Calculated properties

revTPSS gives Th7Rh3 (space group P63mc) a lattice constant a of 9.938 Å and a lattice constant c of 6.213 Å. As measured, it has a = 10.031, c = 6.287 Å (D102).

r2SCAN+D4 gives bismuthinite (Bi2S3) (space group Pnma) a formation energy of -0.45 eV per atom. In experiments on it, the formation enthalpy is -34.2 kcal/mol (bismuthinite).

revTPSS gives lanthanum calcium oxyborate (space group Cm, no. 8) an elastic constant C33 of 151 GPa, an elastic constant C44 of 32.0 GPa and an elastic constant C66 of 44.8 GPa.

r2SCANh predicts that Heusler Rh2MnGe (space group Fm-3m) has a lattice constant a of 6.029 Å. Measurements on it find a = 6.03 Å (L2_1 Heusler).

HSE06+D3 gives gadolinium gallium garnet (space group Ia-3d, no. 230) (remark: in its own antiferromagnetic order) a net magnetic moment of 0.00 μB per atom.

revPBE predicts that CoF2 (space group P42/mnm) has a computed band gap of 0.74 eV.

BLYP gives barium silver germanide (Ba4Ag3Ge20) (space group Pm-3n, no. 223) a lattice constant a of 11.279 Å. Measurements on it find a = 10.847 Å (clathrate type I, 298 K).

PBE+D3 gives manganese phosphorus triselenide (space group R-3, no. 148) (remark: D3 may have made this false) a volume of 22.1 Å³ per atom.

HSE06+D3 gives HgSb4S8 (space group C2/c, no. 15) a volume of 22.7 Å³ per atom. In the lab, it shows a volume of 24.06 Å³/atom (diffraction).

r2SCAN+D3 gives cobalt tantalate (space group P4_2/mnm, no. 136) a spin moment of Co of 2.58 μB.

revPBE gives thallium(I) oxide (space group R-3m, no. 166) (remark: it relaxed far from the starting structure) a computed band gap of 1.19 eV.

r2SCAN predicts that fluorite cadmium fluoride (space group Fm-3m, no. 225) (remark: without LO-TO splitting) has a highest zone-center phonon frequency of 313 cm⁻¹. When CdF2 (Fm-3m) is measured, the highest zone-centre phonon is 315 cm⁻¹ (300 K, Raman scattering).